With PBEsol, we obtain for cubic Sc6Mg2BO (Fm-3m, #225) (remark: without LO-TO splitting) a maximum zone-center phonon frequency (no LO-TO splitting) of 485 1/cm.
With r2SCAN+SOC, we obtain for trigonal Ga3BN3As (P3m1, #156) a density of states N(E) averaged over approximately EF ± 0.2 eV of 0.110 states/eV per atom.
In experiments on ZrGeO4 (I41/a), the volume is 10.41 Å³/atom (diffraction). Calculations on tetragonal ZrGeO4 (I41/a, #88) with PBEsol yield a mean atomic volume of 10.4 Å³ per atom.
Calculations on tetragonal Nb2PtPd intermetallic (P4/mmm, #123) with PBEsol yield an electron-phonon resistivity at 300 K of 10.4 uOhm cm.
In experiments on PdSi (B31, Pnma), the band gap is 0 eV (a metal, no gap). With HSE06, we obtain for orthorhombic palladium silicide PdSi (Cmcm, #63) a calculated band gap Eg of 0.00 eV.
With PET-MAD-S 1.6 (machine-learned potential), we obtain for calcite (CaCO3) (+1.5% isotropic strain within the (10-10) plane) a strain energy of 2.193 meV/atom and a direction-averaged in-plane stress σip (positive for tension) of 1.842 GPa.
With PBEsol+D3(BJ), we obtain for CaInO2Br (C2/m) a calculated direct band gap of 2.742 eV.
With HSE03, we obtain for ScC2 (P6/mmm) a mean atomic volume of 8.2 Å³ per atom.
With CHGNet 0.3.0+D3(BJ) (machine-learned potential), we obtain for SrHfNb2O8 (C2/m) (remark: doubtful: it relaxed to a cell whose proportions differ from the given one's by over 8%) a mean atomic volume of 16.3 Å³ per atom.
Calculations on tetragonal Ti3Pt3Ge2Pb (I-4m2, #119) with PET-OMAD-S (machine-learned potential) yield a compression modulus of 147 GPa.
With PBEsol, we obtain for orthorhombic lithium gold sulfide LiAuS (Cmcm, #63) a hole eff. mass (directional harmonic avg.) of 0.554 m₀, a polycrystalline shear modulus in the Voigt-Reuss-Hill approximation of 9.51 GPa, a polycrystalline Young's modulus (Hill) of 25.75 GPa, a νH of 0.353 and a polycrystalline longitudinal sound velocity of 2.468 km/s.
With WC, we obtain for monoclinic ordered Hg0.25Zn0.75Te (Cm, #8) a hole eff. mass (directional harmonic avg.) of 0.199 m₀.
With BEEF-vdW, we obtain for Nb2MoZn (P4/mmm) (-0.75% uniaxial strain along [110]) a frequency of the lowest Γ-point optical mode (negative values denote imaginary frequencies) of 133.5 1/cm.
With MACE-MPA-0 (machine-learned potential), we obtain for hexagonal In2CoSn intermetallic (P63/mmc, #194) a formation energy from the elements of 0.16 eV atom⁻¹.
With HSE06, we obtain for hexagonal lutetium vanadium nitride LuVN2 (P63/mmc, #194) a compression modulus of 253 GPa.
With r2SCAN+rVV10, we obtain for orthorhombic chromium aluminum selenide CrAlSe3 (Cmc21, #36) a hole eff. mass (directional harmonic avg.) of 0.716 m₀ and a largest atomic spin magnetic moment of 3.053 μB.
With HSE06, we obtain for Fe3Si (Fm-3m) (-2.4% uniaxial strain along [110]) a frequency of the lowest Γ-point optical mode (negative values denote imaginary frequencies) of 187.4 1/cm.
With PBEsol, we obtain for cubic niobium iridium silicide NbIrSi (F-43m, #216) (remark: doubtful) a hole eff. mass (directional harmonic avg.) of 0.379 m₀.
With PBEsol, we obtain for trigonal Sc3Sb2Se (P-3m1, #164) a frequency of the lowest Γ-point optical mode (negative values denote imaginary frequencies) of 97.52 1/cm, a basal-plane resistivity due to electron-phonon scattering at 300 K of 26.74 uOhm cm, a phonon-limited electrical resistivity ρc at 300 K of 45.89 uOhm cm, a dimensionless electron–phonon coupling λel-ph of 0.257 and an electron mean free path at 300 K of 7.872 nm.
With r²SCAN, we obtain for trigonal NiAuIn2 intermetallic (P-3m1, #164) a D_calc of 10.24 g/cc, an average nearest-neighbor distance ⟨dNN⟩ of 2.625 Å, a lattice parameter a of 4.178 Å, a cell parameter along the c axis of 5.205 Å and a ⟨dNN⟩ (In site, 6-fold coordination) of 2.747 Å.
In the lab, Bi2S3 (Pnma) shows a smallest direct gap of 1.7 eV (electrodeposited film). With DD-RSH-CAM+SOC, we obtain for stibnite-type Bi2S3 (uniaxially strained by -2.4% along [001], zero transverse strain) a calculated direct band gap of 1.373 eV.
Experiment gives unstrained GaN (P63mc) an electron mobility of 900 cm²/(V s) (bulk material) and a hole mobility of 0.001 m²/(V s) (298 K, low field). Calculations on the gallium nitride GaN (applied [0001]–[1-100] shear of +1.5%) with PBEsol on HSE06 bands+SOC yield an electron mobility (directional average, 300 K) of 1765 cm²/(V s) and a Tr(μh)/3 at T = 300 K of 80.73 cm²/(V s).
With HSE06, we obtain for monoclinic CdPb2S2Se (Cm, #8) (under biaxial strain of +3% in the (001) plane, other dimensions fixed) a calculated direct band gap of 1.733 eV.
With PBEsol, we obtain for trigonal Y3AsBi2 (P-3m1, #164) (remark: without LO-TO splitting) a maximum zone-center phonon frequency (no LO-TO splitting) of 183 1/cm.
With GFN1-xTB (tight binding), we obtain for orthorhombic ordered Ga0.75Al0.25Sb0.25As0.75 (Amm2, #38) a polycrystalline shear modulus in the Voigt-Reuss-Hill approximation of 26.15 GPa, a polycrystalline Young's modulus (Hill) of 68.15 GPa, a νH of 0.303, an empirical Vickers hardness estimate of 3.949 GPa, a polycrystalline longitudinal sound velocity of 4.339 km/s and a polycrystalline shear wave velocity of 2.307 km/s.
Calculations on hexagonal RbBC (P63/mmc, #194) with HSE06 yield a calculated band gap Eg of 0.66 eV.
Calculations on hexagonal tungsten hafnium molybdenum sulfide WHfMo2S8 (P-6m2, #187) with r2SCAN+D3(BJ) yield a D_calc of 5.950 g/cc, an average nearest-neighbor distance ⟨dNN⟩ of 2.438 Å, a lattice parameter a of 3.255 Å, a cell parameter along the c axis of 24.66 Å and a ⟨dNN⟩ (Hf site, 6-fold coordination) of 2.484 Å.
Calculations on trigonal calcium yttrium sulfide Ca2YS3 (P-3m1, #164) with OFR2 (remark: doubtful: it includes the strain energy of another functional's geometry) yield a formation energy from the elements of -2.26 eV atom⁻¹.
Experiment gives SnCo2Sc (Fm-3m) a volume of 14.81 Å³/atom (diffraction). Calculations on full-Heusler SnCo2Sc with r2SCAN+rVV10 yield a mean atomic volume of 14.6 Å³ per atom.
With rVV10, we obtain for monoclinic CaCu2Sn2 intermetallic (C2/m, #12) a density of states N(E) averaged over approximately EF ± 0.2 eV of 0.392 states/eV per atom.
With PET-OMat-S+D3(BJ) (machine-learned potential), we obtain for orthorhombic ZnLi2SiS4 (Pmn21, #31) a compression modulus of 51 GPa.
Calculations on Ta2Mo2CN (Pm) with SCAN yield a density of states N(E) averaged over approximately EF ± 0.2 eV of 0.393 states/eV per atom.